DFT results

compound; symmetry; observed; theory; remark; cell volume per atom [Å^3/atom]
Ga4Ir2Fe; #12; -; PET-OMat-S (machine-learned potential); -; 15.2
NiMo4W; #2; -; EAM (force field); -; 15.2
Mo3NbTa2; #123; -; PET-OMat-S (machine-learned potential); -; 16.9
NiRh5; #123; -; GGA-PBEsol; -; 13.0
γ-Sn3N4; -; -; SOGGA; -; 13.1
La3Ni2N3Sb2; I4/mmm; -; HSE03; -; 18.1
Sn4Pb4S4Te3Se; #8; -; r2SCAN meta-GGA; doubtful: the cells may differ in a second way, such as a distortion that only some of them made, so their differences needn't come from the stated change; 29.5
beta-BiFeO3; Pnma; BiFeO3 (R3c): volume = 12.47 Å³/atom (295 K, diffraction); r2SCAN+rVV10; not the ground state; 12.0
Pd10Pb2BiSb; I4/mmm; -; MACE-MPA-0 (machine-learned potential); -; 18.7
Mn4TiZr; #164; -; GGA-PBEsol; -; 13.0
Rb2AgTaS4; Fddd; volume = 29.64 Å³/atom (diffraction); GGA-PBEsol; -; 28.9
Nb2HfC3; #164; -; r2SCAN meta-GGA; -; 11.6
Sr6N2OF3; #12; -; AM05; -; 18.5
SnCdAsSb; #9; -; r2SCAN+D3(BJ)-ATM; -; 31.1
AlLiS2; #160; -; r2SCAN0; -; 17.0
Sb2SSe2; #12; -; r2SCAN+D3(BJ)-ATM+SOC; -; 26.3
beta-TaNO; -; volume = 10.76 Å³/atom (diffraction); GGA-PBEsol; -; 10.6
Cu2PS4; #121; -; r2SCAN+D3(BJ); -; 18.8
HfNbCSn; #164; -; GGA-PBEsol; -; 16.2
Pt2Pd2SiGe; P4mm; -; PET-OMat-S (machine-learned potential); -; 15.8
FeSbTe; Pnma; -; PET-OMat-S (machine-learned potential); not the ground state; 29.3
Pb2CoZnCu4Se8; #38; -; MACE-MPA-0 (machine-learned potential); -; 24.3
Ni2Al2Co2TaTi; #8; -; MACE-MPA-0 (machine-learned potential); -; 13.1
KC2N5H4O6; #1; -; rVV10; -; 11.3